Q: What does r2SCAN give for AgPb<sub>4</sub>Se<sub>4</sub>S<sub>4</sub> in R3m (remark: doubtful: it includes the strain energy of another functional's geometry)?
A: The formation energy is -0.16 eV/atom.

Q: What does MACE-MPA-0 (machine-learned potential) give for BaWP<sub>2</sub>O<sub>8</sub> in C2/m (remark: without LO-TO splitting)?
A: The highest zone-center phonon is 1102 cm-1.

Task: estimate the LAK result for Sc<sub>2</sub>InAlN<sub>4</sub> in Cmmm.
Answer: theoretical band gap 1.58 eV

Task: estimate the r2SCAN result for a nanosheet of MoSSe (remark: doubtful).
Answer: ionization potential 6.23 eV

Q: What does r2SCAN+D3(BJ) give for α-quartz SiO<sub>2</sub> in P3<sub>2</sub>21?
A: The energy relative to the P6322 structure is -28.06 meV/atom.

Task: estimate the HSE06 result for Nd<sub>2</sub>PdO<sub>4</sub> in I4/mmm.
Answer: largest spin moment on one atom 2.817 μB

Q: What does LAK give for InScMn<sub>2</sub>O<sub>6</sub> in P-3m1 ((0001) biaxial strain, ε = -3.6%) (remark: doubtful)?
A: The density of states within about 0.2 eV of the Fermi level is 0.150 states/eV per atom and the spin polarisation near the Fermi level is 95.36 %.

Task: estimate the PBEsol result for W<sub>3</sub>Ge<sub>2</sub>Si<sub>4</sub> in Fmm2.
Answer: lattice constant a 4.584 Å, lattice constant b 13.75 Å, lattice constant c 7.948 Å, density 10.72 g/cm³, mean distance to the nearest neighbour 2.607 Å and shortest distance from W to its first shell of neighbours 2.594 Å

Task: estimate the Tersoff (force field) result for Ge<sub>5</sub>Si<sub>3</sub> in P3m1 (P = 2 GPa).
Answer: volume 21.1 Å³/atom

Task: estimate the LDA result for a nanosheet of MoWS<sub>4</sub> (biaxial in-plane strain ε = +3%).
Answer: theoretical band gap 1.22 eV

Q: What does HSE06@PBE give for Y<sub>2</sub>InGaS<sub>6</sub> in P-6m2 (P = 3 GPa)?
A: The theoretical band gap is 1.35 eV.

Q: What does r2SCAN give for hexagonal-diamond Ge?
A: The elastic constant C44 is 44.64 GPa, the Poisson's ratio (Hill average) is 0.194, the Vickers hardness (empirical estimate) is 8.314 GPa, the longitudinal speed of sound in a polycrystal is 5.241 km/s, the transverse speed of sound in a polycrystal is 3.228 km/s and the elastic Debye temperature is 373.8 K.
Measurements on Ge (Fd-3m) find a longitudinal speed of sound of 5400 m/s (low frequency) and a transverse speed of sound of 3.26 km/s. Measurements on Ge (diamond, Fd-3m) find a Poisson's ratio of 0.27 (300 K) and a Knoop hardness of 800 kgf/mm², or 7.85 GPa (298 K). Measurements on Ge (phase not stated) find a Debye temperature of 374 K (listed as high-temperature value).

Task: estimate the r2SCAN result for Nb2WMo2 in R-3m (-1% biaxial strain in the (0001) plane).
Answer: volume 16.4 Å³/atom

Q: What does r2SCAN+D3(BJ)-ATM give for CdCl2-type MgCl<sub>2</sub>?
A: The electron effective mass is 0.38 m_e.

Task: estimate the LDA result for Cu<sub>2</sub>NiSn in Fm-3m.
Answer: formation energy 0.07 eV/atom
In the lab, Cu2NiSn (alloy, Fm-3m) shows a formation enthalpy of -56.39 kJ/mol (298 K, tin solution drop calorimetry).

Q: What does PBEsol give for InCu<sub>7</sub>O<sub>4</sub> in C2/m?
A: The volume is 13.9 Å³/atom.